Within HSE12s, the strontium ruthenium gallium oxide Sr4RuGaO8 [Cmmm] (remark: not the ground state; doubtful) is found to have a calculated largest E_g near the Fermi energy of 2.667 eV.
Within mBEEF, a (100)-oriented slab of tantalum tungsten carbide Ta4WC5 (around 14 Å thick, {211} surface in the parent cubic setting) is found to have a calculated electronic band gap of 0.00 eV.
M-yttrium tantalate was studied in hybrid DFT (HSE06), where its calculated largest E_g near the Fermi energy equals 5.667 eV and its calculated energy separation between the highest filled and lowest empty states equals 5.667 eV. Measurements on it find a band gap of 5.0 eV (transmittance).
The Sr_Ca defect in intermetallic BaCaAg2Zn2 [C2/m] (1 out of 4) was studied in hybrid DFT (HSE06), where its electronic density of states near the Fermi level (within about 0.4 eV) equals 0.574 states/eV per atom.
Zr substituting for Ta (4-fold site) in Ta5B2Ge [Fmmm] (1 in 20) was studied in DFT (r2SCAN), where its a-axis lattice constant equals 8.867 angstrom, its lattice parameter b equals 8.868 angstrom, its unit-cell edge length c equals 11.62 angstrom, its average distance from the dopant site to its 4 nearest neighbors equals 2.535 angstrom and its atomic volume change ΔΩ/Ω_0 equals 0.799 %.
Within DFT (r2SCAN), the Co_Ni defect in beta-nickel(II) oxalate (1 out of 4) (remark: not the ground state) is found to have an a-axis lattice constant of 5.320 angstrom, a lattice parameter b of 5.020 angstrom, a unit-cell edge length c of 5.994 angstrom, an average distance from the dopant site to its 6 nearest neighbors of 2.121 angstrom and an atomic volume change ΔΩ/Ω_0 of 1.294 %.
tetratantalum hafnium pentacarbide [I4/mmm] was studied in DFT (PBEsol), where its electronic density of states near the Fermi level (within about 0.2 eV) equals 0.295 states/eV per atom, its G_H equals 225.8 GPa, its E_VRH equals 550.6 GPa, its single-crystal elastic constant C11 equals 610.5 GPa, its single-crystal elastic constant C12 equals 239.0 GPa and its single-crystal elastic constant C13 equals 125.5 GPa. In experiments on Ta0.8Hf0.2C (alloy, Fm-3m), the Young's modulus is 484 GPa (nanoindentation).
Within DFT (r2SCAN), As2NbTe2V [C2/c] is found to have a mass per unit volume of 7.299 g/cm^3, a mean distance to the closest neighbouring atom of 2.688 angstrom, an a-axis lattice constant of 6.505 angstrom, a lattice parameter b of 12.70 angstrom, a unit-cell edge length c of 6.508 angstrom and a β (conventional cell) of 111.7 degrees.